First-principles data

r2SCAN run on tetragonal Mg5Pd4Fe (P4/mmm) finished: average volume per atom = 15.7 Å³ per atom
PBEsol run on tetragonal NbAs (I41md), -0.75% uniaxial strain parallel to [110] finished: average volume per atom = 17.1 Å³ per atom; vs measured: unstrained NbAs (I41md): volume 17.39 Å³/atom (diffraction)
HSE06+D3 run on monoclinic C3H3BrN2O3 (P21/m), +1% biaxial strain parallel to (001) finished: average volume per atom = 12.5 Å³ per atom
PBEsol+U run on BiGa2FeO6 (R3), on the lattice of BiIn2FeO6 finished: maximum local spin moment = 4.136 Bohr magnetons
GW (G0W0 from r2SCAN) run on Ca2Zr2S3O3 (Fmm2) finished: calculated minimum direct band gap = 2.828 eV
sX-LDA run on tetragonal HgS (P42/mnm) finished: calculated VBM–CBM gap = 0.33 eV; vs measured: HgS (α (cinnabar, hexagonal), P3121): band gap 2.0 eV
r2SCAN-L run on orthorhombic Cu5In2 (Cccm) finished: N(E) within ~0.4 eV of EF = 0.316 states/eV per atom
HSE06 run on rhombohedral NaScAg2Cl6 (R3) finished: average volume per atom = 24.6 Å³ per atom
r2SCAN run on NbVB2 (P-1) finished: average volume per atom = 10.3 Å³ per atom
PBEsol run on Sn5C4O (R-3m) finished: lowest optical-branch frequency at the BZ center (negative for an imaginary mode) = -64.96 cm⁻¹
PET-MAD-S 1.6 (machine-learned potential) run on V5Ir4Pd (P4/mmm) finished: G_Hill = 90.62 GPa, Young's modulus E in the Hill approximation = 240.5 GPa, second-order elastic constant C11 = 369.2 GPa, second-order elastic constant C12 = 120.4 GPa, second-order elastic constant C13 = 197.4 GPa, second-order elastic constant C33 = 316.7 GPa
PBEsol run on ZnAsP (P3m1), on the lattice of ZnSbP finished: N(E) within ~0.2 eV of EF = 0.347 states/eV per atom, ⟨vF⟩ = 7.841 10⁵ m/s
PET-MAD-S 1.6 (machine-learned potential) run on CdSiF6 (R-3) (remark: without LO-TO splitting) finished: ω_max(Γ) = 699 cm⁻¹
r2SCAN run on monoclinic AmI2 (P21/c) finished: magnetization M = 2.33 μ_B/atom
SevenNet-l3i5 (machine-learned potential) run on monoclinic BaSbO3 (C2/m) finished: lowest optical-branch frequency at the BZ center (negative for an imaginary mode) = 28.24 cm⁻¹
TPSSh run on rhombohedral Rb2KAu3Bi2 (R-3m), +4.5% shear deformation between [0001] and [11-20] finished: calculated VBM–CBM gap = 1.42 eV
PBEsol+SOC run on monoclinic VFePdNi (P2/m) finished: calculated VBM–CBM gap = 0.00 eV
MACE-MPA-0 (machine-learned potential) run on tetragonal La4Sn2O (I4/mmm) finished: enthalpy of formation = -1.38 eV/atom
DD-r2SCANH run on orthorhombic Zn2SnGeN4 (Pmn21), +0.75% biaxial strain parallel to (010) finished: calculated minimum direct band gap = 1.950 eV
PBEsol run on monoclinic Ca2CrSbO6 (C2/m), magnetic ordering: UUD finished: magnetization M = 0.10 μ_B/atom; vs measured: Ca2CrSbO6 (P21/c): saturation moment per atom 0.235 μB (polycrystal, 2 K, magnetization)
SevenNet-0 (machine-learned potential) run on orthorhombic NiGe2 (Cmce) finished: average volume per atom = 15.3 Å³ per atom
TM run on Pb4SSe2Te (I-42m) finished: enthalpy of formation = -0.20 eV/atom
N12 run on B20 CrGe (P213), -1.5% uniaxial strain along [111] finished: magnetization M = 0.33 μ_B/atom
PBEsol run on rhombohedral La4ZnAg2In (R-3m) finished: N(E) within ~0.2 eV of EF = 1.106 states/eV per atom
HSE06+D3 run on triclinic C8H8O2S2 (P-1) finished: calculated minimum direct band gap = 2.160 eV
WC run on hexagonal GeO2 finished: second-order elastic constant C33 = 114.1 GPa, second-order elastic constant C44 = 23.75 GPa, ν (Hill average) = 0.293, longitudinal wave speed cL in a polycrystal = 3.950 km/s, S-wave velocity of the polycrystalline material = 2.138 km/s, Debye temperature from elastic constants = 300.2 K; vs measured: C33 118.8 GPa (single crystal, Brillouin scattering), C44 37 GPa (single crystal, Brillouin scattering), longitudinal speed of sound 4.1 km/s (α-quartz, polycrystal), transverse speed of sound 2.55 km/s (α-quartz, polycrystal); GeO2 (amorphous, vitreous): Poisson's ratio 0.19 (77 K); GeO2 (tetragonal, P42/mnm): Debye temperature 870 K
r2SCAN run on monoclinic Hf2ZrO (Cc) finished: minimum distance from O to its nearest neighbors = 2.235 Å, longest center-to-vertex distance in the O coordination polyhedron = 2.274 Å
HSE06 run on CsAsCl6 (F-43m), on the lattice of CsVCl6 finished: calculated VBM–CBM gap = 2.51 eV
SOGGA11 run on tetragonal Sr2CuPd3P4 (P-4m2), lattice fixed to that of Sr2CuNi3P4 finished: N(E) within ~0.2 eV of EF = 0.323 states/eV per atom
HSE12s run on GdSn3 (Pm-3m) (remark: not the ground state) finished: magnetization M = 1.79 μ_B/atom
EAM (force field) run on cubic MoNi7 (Fm-3m), -1.5% biaxial strain parallel to (001) finished: strain energy = 2.614 meV/atom, average in-plane stress (tensile positive) = -2.580 GPa
r2SCAN run on monoclinic TaTi2Se6 (C2/m), lattice fixed to that of TaSn2Se6 finished: calculated VBM–CBM gap = 0.00 eV